Q: What does DFT (PBEsol) give for BaAl2HfO6 (space group R32)?
A: The volume is 11 Å³/atom.

Q: What does PET-OMAD-S+D3(BJ) (machine-learned potential) give for W2MoSi6 (space group C222) (+1% biaxial strain in the (001) plane)?
A: The volume is 13 Å³/atom.

Q: What does DFT (PBE) give for SrCaSn2O6 (space group Imm2)?
A: The volume is 14 Å³/atom.

Q: What does DFT (r2SCAN) give for Hf4TiC2N3 (space group R3m) (-1.5% uniaxial strain along [0001])?
A: The volume is 11 Å³/atom.

Measurements on unstrained AgCl (Fm-3m) find a volume of 21.33 Å³/atom (diffraction).
Q: What does r2SCAN+D3(BJ) give for rock-salt AgCl (space group Fm-3m) (-1% biaxial strain in the (001) plane)?
A: The volume is 21 Å³/atom.

Task: estimate the SevenNet-0 (machine-learned potential) result for B2 CoAl (space group Pm-3m) (at 15 GPa).
Answer: volume 11 Å³/atom

Task: estimate the SevenNet-l3i5 (machine-learned potential) result for Cs2Tl2I3Cl3 (space group R3m) (+1% biaxial strain in the (0001) plane).
Answer: volume 44 Å³/atom

Task: estimate the DFT (PBE) result for In2GaScN4 (space group Cm).
Answer: volume 15 Å³/atom

Q: What does DFT (PBE) give for TaNbN2 (space group Pmmn) (at 10 GPa)?
A: The volume is 10 Å³/atom.

When unstrained CoFe (Pm-3m) is measured, the volume is 11.66 Å³/atom (diffraction).
Task: estimate the DFT (PBEsol) result for CoFe (space group Imma) (+1.6% biaxial strain in the (001) plane).
Answer: volume 11 Å³/atom

Task: estimate the DFT (PBE) result for CoNi2Al6 (space group P-3m1).
Answer: volume 15 Å³/atom

Task: estimate the DFT (PBE) result for SrIr2 (space group Fd-3m).
Answer: volume 19 Å³/atom

Task: estimate the DFT (PBE) result for ErTlSeTe (space group R3m).
Answer: volume 32 Å³/atom

Measurements on CrSb2 (Pnnm) find a volume of 22.59 Å³/atom (diffraction).
Q: What does DFT (PBE) give for CuAl2-type chromium diantimonide (spins alternating (100) planes)?
A: The volume is 20 Å³/atom.

Q: What does SevenNet-l3i5 (machine-learned potential) give for HfZr2N3 (space group C2/m) (C2/m order)?
A: The volume is 12 Å³/atom.

Task: estimate the DFT (PBEsol) result for Ag3In3Bi2 (space group Pm) (+2% biaxial strain in the (001) plane).
Answer: volume 24 Å³/atom

Q: What does MACE-MPA-0 (machine-learned potential) give for ordered Ta0.25Nb0.75N (space group Fmm2)?
A: The volume is 11 Å³/atom.

Q: What does DFT (PBEsol) give for LuScSi2O7 (space group C2) (+2.4% biaxial strain in the (100) plane)?
A: The volume is 12 Å³/atom.

Task: estimate the DFT (PBE) result for ordered InP0.5Sb0.5 (space group P3m1).
Answer: volume 31 Å³/atom

Task: estimate the GFN1-xTB (tight binding) result for ordered GaP0.2As0.8 (space group R3m).
Answer: volume 24 Å³/atom

Task: estimate the DFT (LDA) result for MnVS3 (space group C2/m).
Answer: volume 17 Å³/atom

Task: estimate the GFN1-xTB (tight binding) result for In2Al3NP4 (space group R3m).
Answer: volume 22 Å³/atom

Q: What does PBE+U give for Cs2LiFe3F12 (space group C2/m)?
A: The volume is 16 Å³/atom.

Task: estimate the PET-OMat-S+D3(BJ) (machine-learned potential) result for AlB2P2Sb (space group P3m1) (at 10 GPa).
Answer: volume 15 Å³/atom

Task: estimate the DFT (PBEsol) result for wurtzite magnesium selenide (space group P6_3mc).
Answer: volume 26 Å³/atom

Task: estimate the DFT (PBE) result for TiNiCuAl (space group P4mm) (-1.2% biaxial strain in the (001) plane).
Answer: volume 13 Å³/atom

Task: estimate the GFN1-xTB (tight binding) result for InGaAlP3 (space group P3m1).
Answer: volume 23 Å³/atom

Task: estimate the DFT (LDA) result for Pb3AsPO8 (space group R3m) (at 4 GPa).
Answer: volume 13 Å³/atom

Q: What does PET-OMAD-S (machine-learned potential) give for NbTi4N5 (space group R-3m)?
A: The volume is 10 Å³/atom.

Q: What does DFT (PBEsol) give for Y2ScAlO6 (space group P-6m2) (+0.5% biaxial strain in the (0001) plane)?
A: The volume is 13 Å³/atom.

Experiment gives InF3 (R-3c) a volume of 15.19 Å³/atom (diffraction).
Task: estimate the DFT (PBE) result for indium(III) fluoride (space group R-3c).
Answer: volume 16 Å³/atom

Q: What does DFT (r2SCAN) give for TaWAl10 (space group P312)?
A: The volume is 15 Å³/atom.